Compound; Space group; Case; Functional; Result; lab value
MoSnO4; P2_13; +3% biaxial strain in the (001) plane, other dimensions held; r²SCAN; calculated smallest direct gap 3.309 eV; -
SiO2; I-42d; -; PBEsol0; calculated smallest direct gap 8.461 eV; SiO2 (P42/mnm): optical gap = 8.75 eV (single crystal, 290 K, optical absorption threshold)
C2BiO3; C2/m; -2.4% biaxial strain in the (100) plane; HSE06+D3; "calculated smallest direct gap 3.817 eV; energy relative to the unstrained cell 8.553 meV/atom; mean in-plane stress, positive in tension -3.805 GPa"; -
BaSrMgWO6; F-43m; -; WC; calculated smallest direct gap 2.864 eV; -
Cd2HgSe3; Cc; -1.5% biaxial strain in the (001) plane; HSEsol; "calculated smallest direct gap 0.855 eV; energy relative to the unstrained cell 3.659 meV/atom; mean in-plane stress, positive in tension -1.405 GPa"; -
Cs3RbLi2P2; Pm; -3% uniaxial strain along [100]; HSE06; calculated smallest direct gap 1.623 eV; -
Ti2Si3C5; P3m1; -; HSE06; calculated smallest direct gap 2.051 eV; -
In4P3Sb; P-43m; -; rSCAN; calculated smallest direct gap 0.306 eV; -
RuO4; I-42m; at 1.5 GPa; r²SCAN; calculated smallest direct gap 2.909 eV; -
Li2HfCl6; P-31m; -; r2SCAN+D3(BJ); calculated smallest direct gap 4.625 eV; -
YIn2GaO6; P-6m2; -; r²SCAN; calculated smallest direct gap 2.265 eV; -
Ga2O3; R3m; -; HSE06; calculated smallest direct gap 3.723 eV; Ga2O3 (β, C2/m): smallest direct gap = 4.9 eV (ARPES)